Computed values

1. orthorhombic IrNi₃Si₈ [Cmmm]: LDA computed E_g 0.00 eV
2. trigonal Hf₃Zr₂S₅Te₅ [P3m1], +1.5% biaxial strain in the (0001) plane: r2SCAN+D3(BJ) computed E_g 0.00 eV
3. wurtzite zinc(II) sulfide [P6₃mc], -0.5% biaxial strain in the (0001) plane: GW (G0W0@PBE) computed E_g 3.23 eV; vs measured: unstrained ZnS (2H, P63mc): band gap 3.91 eV (2 K, gap at Gamma)
4. FeNi2O4 [Fd-3m]: PBEsol (remark: doubtful) computed E_g 0.00 eV
5. monoclinic Sc₄Ga₃BN₈ [Pm]: HSE06 computed E_g 2.83 eV
6. In4Te2SeS [Cm]: HSE06@PBE computed E_g 0.82 eV
7. orthorhombic AuScZr₂O₆ [Pmm2]: PBEsol computed E_g 1.45 eV
8. hexagonal Au₃Ag₃In₂ [P6̄m2]: PBE+D3 computed E_g 0.00 eV
9. hexagonal MoReSe₄ [P6̄m2], on the lattice of MoReS4: PBE computed E_g 0.00 eV
10. rhombohedral In₂AlGaO₆ [R3]: HSE06@PBE computed E_g 3.76 eV
11. trigonal Na₃BrI₂ [P3̄m1], +2% biaxial strain in the (0001) plane: PBE computed E_g 3.39 eV
12. Al2AsP [P-4m2], -3% uniaxial strain along [001]: PBE0@PBE computed E_g 2.44 eV
13. trigonal B₂NP [P3m1]: r²SCAN computed E_g 0.66 eV
14. tetragonal BaPbSn₂O₆ [P4/mmm], on the lattice of BaPbTi2O6: PBEsol computed E_g 2.52 eV
15. tetragonal Sr₂TiSnO₆ [P4/mmm], at 4 GPa: HSE06+D3(BJ)-ATM computed E_g 3.51 eV
16. orthorhombic Ba₂ZrTiO₆ [Pmm2], +0.75% uniaxial strain along [001]: LAK computed E_g 2.95 eV; vs measured: unstrained Ba2ZrTiO6 (alloy, Pm-3m): band gap 3.3 eV (diffuse reflectance)
17. InAlN2 [R-3m], +1% biaxial strain in the (0001) plane: GLLB-SC computed E_g 2.98 eV; vs measured: Al0.5In0.5N (alloy, wurtzite, P63mc): optical gap 2.56 eV (film, sputtered on sapphire, degenerate n-type 10^20-10^21 cm-3, Burstein-Moss shifted)
18. OsPAs [Pmn21], at 6 GPa: PBE computed E_g 0.76 eV
19. AuCl, sheet, +0.5% biaxial strain in its plane: WC computed E_g 2.24 eV
20. Bi2SeTe2, sheet: HSE06 computed E_g 1.46 eV
21. rhombohedral Sr₂SeSO₂ [R3m]: LDA computed E_g 0.38 eV
22. TiNbO4 [I-4m2]: HSE06 computed E_g 0.00 eV
23. tetragonal PZT 50/50 [P4/mmm], on the lattice of Ba2ZrTiO6: PBE+U computed E_g 1.89 eV
24. HfSi3O8 [P3], on the lattice of GeSi3O8: HSE06@PBE computed E_g 6.90 eV